Within MACE-MPA-0 (machine-learned potential), CrCu<sub>3</sub>Te<sub>4</sub> in P-43m (remark: without LO-TO splitting) is found to have a highest-frequency Γ mode without LO–TO splitting of 258 cm-1. Ni<sub>5</sub>Cu<sub>3</sub>In<sub>4</sub> in P3m1 (at 4 GPa) was studied in r2SCAN meta-GGA, where its a-axis length equals 4.225 Å, its c equals 10.52 Å, its ρ<sub>calc</sub> equals 9.630 g/cm^3, its average nearest-neighbor distance ⟨d<sub>NN</sub>⟩ equals 2.556 Å, its shortest Cu–neighbor distance in the first coordination shell equals 2.503 Å and its longest Cu bond length in the first coordination shell equals 3.040 Å. NaReF6 in Fm-3m was studied in DFT (PBEsol), where its a-axis length equals 8.363 Å, its ρ<sub>calc</sub> equals 3.670 g/cm^3 and its average nearest-neighbor distance ⟨d<sub>NN</sub>⟩ equals 1.949 Å. In experiments on it, a = 8.18 Å (powder X-ray diffraction). Within r2SCAN meta-GGA, UCo<sub>4</sub>Sn in F-43m is found to have a heat of formation of 0.07 eV per atom. C<sub>20</sub>H<sub>20</sub>F<sub>6</sub>O<sub>4</sub>PS<sub>12</sub> in P-1 (at 0.5 GPa) was studied in r2SCAN meta-GGA, where its electronic density of states near the Fermi level (within about 0.4 eV) equals 0.066 states/eV per atom. GdH<sub>3</sub> in P6<sub>3</sub>/mmc (+2% biaxial strain in the (0001) plane) was studied in r2SCAN meta-GGA, where its magnetic moment equals 1.75 μB/atom. Ga<sub>5</sub>AlP<sub>2</sub>Sb<sub>4</sub> in C2 (-2.4% biaxial strain in the (001) plane, other dimensions held) was studied in DFT (PBEsol), where its hole effective mass (harmonic mean over directions) equals 0.133 m₀, its E<sub>strain</sub> equals 13.96 meV atom⁻¹ and its average in-plane stress (tensile positive) equals -3.725 GPa. Ta<sub>6</sub>Pd<sub>7</sub> in R-3m was studied in r2SCAN meta-GGA, where its heat of formation equals -0.15 eV per atom.